In experiments on AgGaSe2 (I-42d), the volume is 24.26 Å³/atom (diffraction). DFT (r2SCAN) gives chalcopyrite silver selenogallate (space group I-42d) a cell volume per atom of 25 Å3/atom.

PET-MAD-S 1.6 (machine-learned potential) predicts that Au2InSb (space group P21/m) has a cell volume per atom of 22 Å3/atom.

MACE-MPA-0+D3(BJ) (machine-learned potential) gives AlInN2 (space group Pmc21) a cell volume per atom of 13 Å3/atom.

DFT (PBE) gives Li4Cl3Br (space group R-3m) a cell volume per atom of 18 Å3/atom.

DFT (PBEsol) gives Ti2N2O (space group Cc) a cell volume per atom of 10 Å3/atom.

Experiment gives MnO2 (Pnma) a volume of 9.96 Å³/atom (diffraction). PET-OMat-S (machine-learned potential) predicts that ramsdellite manganese(IV) oxide (remark: not the ground state) has a cell volume per atom of 11 Å3/atom.

DFT (PBE) gives La2PN (space group P4/mmm) a cell volume per atom of 24 Å3/atom.

In the lab, YOF (R-3m) shows a volume of 13.10 Å³/atom (diffraction). DFT (PBEsol) predicts that rhombohedral YOF (space group R-3m) has a cell volume per atom of 13 Å3/atom.

DFT (PBEsol) gives BaTaO3 (space group Pm-3m) a cell volume per atom of 14 Å3/atom.

MACE-MPA-0 (machine-learned potential) gives GaAlP2 (space group Pm) a cell volume per atom of 21 Å3/atom.

As measured, Si3N4 (P63/m) has a volume of 10.39 Å³/atom (150 K, diffraction). DFT (PBE) predicts that beta-trisilicon tetranitride has a cell volume per atom of 11 Å3/atom.

DFT (PBEsol) predicts that TaNbC2 (space group R-3m) has a cell volume per atom of 11 Å3/atom.

Experiment gives AlN (P63mc) a volume of 10.43 Å³/atom (diffraction). PET-OMAD-S (machine-learned potential) predicts that AlN (space group F-43m) has a cell volume per atom of 10 Å3/atom.

PET-MAD-S 1.6+D3(BJ) (machine-learned potential) predicts that GaAl2P3 (space group I-4m2) has a cell volume per atom of 20 Å3/atom.

DFT-LDA predicts that Mg8Si3Ge (space group Pm-3m) has a cell volume per atom of 21 Å3/atom.

Experimentally, K2PO3F (Pnma) has a volume of 16.29 Å³/atom (diffraction). SevenNet-0 (machine-learned potential) gives dipotassium fluorophosphate (space group Pnma) a cell volume per atom of 17 Å3/atom.

vdW-DF2 predicts that HfTiZr2O8 (space group C222) has a cell volume per atom of 14 Å3/atom.

DFT (r2SCAN) gives Ti4W2NbMoSi8 (space group Amm2) a cell volume per atom of 15 Å3/atom.

SevenNet-l3i5 (machine-learned potential) gives PdNiGe (space group P4/nmm) a cell volume per atom of 14 Å3/atom.

DFT-LDA gives ScInN2 (space group Pmmn) a cell volume per atom of 12 Å3/atom.

Measurements on PdSi (Pnma) find a volume of 14.65 Å³/atom (diffraction). DFT (PBE) predicts that orthorhombic palladium monosilicide has a cell volume per atom of 15 Å3/atom.

When SiC (24-layer polytype, R3m) is measured, the volume is 10.37 Å³/atom (diffraction). PET-MAD-S 1.6 (machine-learned potential) predicts that 4H-carborundum has a cell volume per atom of 10 Å3/atom.

Measurements on CsPbBr3 (Pm-3m) find a volume of 40.45 Å³/atom (diffraction). DFT (r2SCAN) predicts that cubic caesium lead bromide (space group Pm-3m) has a cell volume per atom of 42 Å3/atom.

PET-OMAD-S (machine-learned potential) predicts that BeCd2ZnSe4 (space group Pm) has a cell volume per atom of 24 Å3/atom.

DFT (PBEsol) predicts that ZnCdSnO4 (space group Pmc21) has a cell volume per atom of 12 Å3/atom.

DFT-LDA predicts that YCoO3 (space group R-3c) has a cell volume per atom of 10 Å3/atom.

SevenNet-l3i5 (machine-learned potential) gives CaCuP (space group P63/mmc) a cell volume per atom of 19 Å3/atom.

DFT (PBEsol) predicts that AlBN2 (space group R3m) has a cell volume per atom of 8 Å3/atom.

As measured, Cu3Sn (Pmmn) has a volume of 14.05 Å³/atom (diffraction). DFT (PBE) predicts that Cu3Sn (space group Pmmn) has a cell volume per atom of 15 Å3/atom.

PBE+D3(BJ) predicts that Hf2ZrSe6 (space group C2/m) has a cell volume per atom of 24 Å3/atom.

DFT (PBEsol) gives MgAl2TiN4 (space group P-6m2) a cell volume per atom of 11 Å3/atom.

PET-OMat-S (machine-learned potential) predicts that InGa3Sb2As2 (space group Amm2) has a cell volume per atom of 28 Å3/atom.